crystal & symmetry & system & method & remark & result & lab value \\
\hline
Te & C2 & - & MACE-MPA-0+D3(BJ) (machine-learned potential) & doubtful: it relaxed to a cell whose proportions differ from the given one's by over 8% & Voigt–Reuss–Hill shear modulus 10.68 GPa; Young's modulus (Voigt–Reuss–Hill average) 29.77 GPa; elastic tensor component C$_{11}$ 80.21 GPa; elastic tensor component C$_{12}$ 29.55 GPa; elastic tensor component C$_{44}$ 5.46 GPa; Poisson's ratio (Voigt–Reuss–Hill average) 0.393 & Te (A8, P3121): shear modulus = 16.7 GPa; Te (P3121): Young's modulus = 41 GPa; Te (hexagonal, P3121): Poisson's ratio = 0.33 \\
C5 Si3 Ti2 & P3m1 & Ta$_{\mathrm{Ti}}$ defect (site 2 of 2), 1 of 6 replaced & LDA & doubtful & cell spin magnetic moment 0.003 μB; largest local spin magnetic moment μ$_{spin}$ 0.001 μB & - \\
Ga1 Li1 O4 Si1 & C2/m & neutral H$_{\mathrm{i}}$ defect, 28-atom supercell, referenced to the pure elements & GGA-PBEsol & - & defect formation enthalpy ΔH$_{f}$ 2.28 eV & - \\
I4 Pb1 Sn1 & P2/m & - & PET-OMat-S+D3(BJ) (machine-learned potential) & - & compression modulus 13 GPa & - \\
Ti2Pt2SiGe & P-4m2 & - & HSE & - & computed widest gap in the density of states around E$_{F}$ 1.641 eV; computed E$_{LUMO}$ − E$_{HOMO}$ 1.641 eV & - \\
Ge6 Nb1 Ta2 (001) surface & C222 & film 13.5 angstroms in thickness & GGA-PBEsol & - & E$_{surf}$ 2.06 J/m² & - \\
TiMoTe4 & C2/m & sheet, 1 layer & rev-vdW-DF2 & - & energy of cleavage 0.41 J/m² & - \\
As2 In3 N1 (100) surface & I$\bar{4}$m2 & film 4.1 angstroms in thickness & GGA-PBEsol & - & E$_{surf}$ 0.47 J/m² & - \\
Br1 I2 Na3 (11$\bar{2}$0) surface & P$\bar{6}$m2 & film 6.5 angstroms in thickness & GGA-PBEsol & - & E$_{surf}$ 0.21 J/m² & - \\
Sr2CuO3 & Immm & - & GGA-PBE & - & cell parameter a 3.552 angstrom; b-axis lattice constant 3.976 angstrom; length of lattice vector c 12.71 angstrom; calculated density 5.307 g/cm^3; ⟨d$_{NN}$⟩ 2.156 angstrom; minimum atomic pair distance r$_{min}$ 1.967 angstrom & a = 12.709, b = 3.914, c = 3.499 Å (orthorhombic, linear Cu-O chains, powder X-ray diffraction, on the paper's own axes) \\
rhombohedral KNbO$_{3}$ & R3m & Ca$_{\mathrm{K}}$ defect, 1 of 7 replaced & GGA-PBEsol & - & computed widest gap in the density of states around E$_{F}$ 1.702 eV; computed E$_{LUMO}$ − E$_{HOMO}$ 0.000 eV & - \\
Ge1 La1 O8 Si1 Ta1 & I$\bar{4}$m2 & - & r²SCAN+D3(BJ)-ATM & - & compression modulus 202 GPa & - \\